DFT results

| Crystal | Symmetry | System | Method | Remark | Result | observed |
|---|---|---|---|---|---|---|
| VNbO₄ | Cmmm, no. 65 | (001) plane strained biaxially by +1.5% | PBEsol | - | lattice parameter a 6.667 Å; length of lattice vector b 6.760 Å; cell parameter along the c axis 2.915 Å; crystallographic density Dx 5.253 g/cc; mean nearest-neighbour distance 1.982 Å; shortest V–neighbor distance in the first coordination shell 1.964 Å | - |
| NaNbO₂S | P4/mmm, no. 123 | P = 10 GPa | BLYP | doubtful | directionally averaged hole effective mass (harmonic mean) 0.207 m_0 | - |
| MnP-type PtGe | Pnma, no. 62 | (001) plane strained biaxially by +0.5% | PBE | - | average volume per atom 17.1 Å³ per atom | unstrained PtGe (Pnma): volume 16.08 Å³/atom (diffraction) |
| GaSbTe₃ | Immm, no. 71 | - | PBE | - | heat of formation -0.09 eV per atom | - |
| Sb₂Te₃ | - | 2D slab | HSE06+D3(BJ) | - | calculated band gap 1.15 eV | - |
| Pt₄GeSi₃ | Pmc2₁, no. 26 | +1% uniaxial strain parallel to [010] | r2SCAN | - | lattice parameter a 3.608 Å; length of lattice vector b 12.16 Å; cell parameter along the c axis 5.652 Å; crystallographic density Dx 12.55 g/cc; mean nearest-neighbour distance 2.431 Å; shortest Ge–neighbor distance in the first coordination shell 2.491 Å | - |
| ScSbTe₃ | Immm, no. 71 | P = 4 GPa | PBE | - | average volume per atom 28.5 Å³ per atom | - |
| Ga₃AlP₄ | Amm2, no. 38 | P = 1.5 GPa | HSE06@PBE | - | calculated band gap 2.24 eV | - |
| Rb2CsScF6 | I4/m | - | LDA | - | heat of formation -3.65 eV per atom | - |
| CdHgS₂ | P3m1, no. 156 | (0001) plane strained biaxially by +0.75% | PET-OMAD-S (machine-learned potential) | - | average volume per atom 25.2 Å³ per atom | - |
| Si2N2O | Cmc21 | +1% biaxial strain in the (100) plane | PBEsol | without LO-TO splitting | maximum zone-center phonon frequency (no LO-TO splitting) 1063 cm⁻¹ | - |
| SbSBr | Pnma | +1.5% biaxial strain in the (001) plane | PBE+D3(BJ) | - | average volume per atom 26.4 Å³ per atom | unstrained SbSBr (Pnma): volume 26.18 Å³/atom (diffraction) |
| Rb₂SrPbBr₆ | P2₁/c, no. 14 | -2.4% uniaxial strain parallel to [100] | PET-OMat-S (machine-learned potential) | - | average volume per atom 39.5 Å³ per atom | - |
| SnSi₃Ge₄ | R3m, no. 160 | (0001) plane strained biaxially by -0.75% | SevenNet-l3i5 (machine-learned potential) | - | average volume per atom 23.4 Å³ per atom | - |
| Co₇Cu | C2/m, no. 12 | +0.5% uniaxial strain parallel to [001] | MACE-MPA-0 (machine-learned potential) | - | strain energy 0.136 meV atom⁻¹; uniaxial stress (+ tensile, − compressive) 0.796 GPa | - |
| Li₄Fe₄As₃Bi | P4mm, no. 99 | -2.4% uniaxial strain parallel to [001] | MACE-MPA-0 (machine-learned potential) | - | average volume per atom 15.3 Å³ per atom | - |